Computed values

Task: estimate the r²SCAN result for the (10-10) surface of SrAg4Sb2 (R-3m) (4.1 Å film) (remark: doubtful).
Answer: density of states within about 0.2 eV of the Fermi level 0.335 states/eV per atom

Task: estimate the PBEsol result for the trigonal CoNi2Si6 (10-10) surface (P-3m1) (6.5 Å film).
Answer: density of states within about 0.2 eV of the Fermi level 0.518 states/eV per atom

Task: estimate the r²SCAN result for the AlB2-type YB2 (11-20) surface (8.2 Å film).
Answer: density of states within about 0.2 eV of the Fermi level 0.345 states/eV per atom

Task: estimate the WC result for the rhombohedral ordered Ta0.5Nb0.5C (11-20) surface (R-3m) (4.7 Å film).
Answer: density of states within about 0.2 eV of the Fermi level 0.566 states/eV per atom

Task: estimate the PBEsol result for alpha-Co (P63/mmc).
Answer: density of states within about 0.2 eV of the Fermi level 0.846 states/eV per atom, spin polarisation near the Fermi level -61.35 % and largest spin moment on one atom 1.646 μB
When it is measured, the ordered moment is 1.71 μB (powder, for Co).

Task: estimate the PBE result for orthorhombic Ti2CSi (Pmn21).
Answer: density of states within about 0.2 eV of the Fermi level 0.393 states/eV per atom

Task: estimate the PBE result for the ThCr2Si2-type LaIr2Si2 (100) surface (6.2 Å film).
Answer: density of states within about 0.2 eV of the Fermi level 0.624 states/eV per atom

Q: What does PBE give for rhombohedral ordered Hf0.5Ti0.5C (R-3m)?
A: The density of states within about 0.2 eV of the Fermi level is 0.149 states/eV per atom.

Task: estimate the LDA result for orthorhombic Fe2PtNi (Pmmm).
Answer: density of states within about 0.2 eV of the Fermi level 0.759 states/eV per atom, mean Fermi velocity 3.375 10⁵ m/s, spin polarisation near the Fermi level -25.62 % and largest spin moment on one atom 2.573 μB

Q: What does rev-vdW-DF2 give for the hexagonal close-packed Pb (10-10) surface (14.9 Å film)?
A: The density of states within about 0.2 eV of the Fermi level is 0.491 states/eV per atom.

Task: estimate the rVV10 result for tetragonal ordered Hf0.5Zr0.5N (P4/mmm).
Answer: density of states within about 0.2 eV of the Fermi level 0.311 states/eV per atom and mean Fermi velocity 9.989 10⁵ m/s

Task: estimate the PW91 result for the orthorhombic HfTiN (100) surface (Pmn21) (6.3 Å film).
Answer: density of states within about 0.2 eV of the Fermi level 0.957 states/eV per atom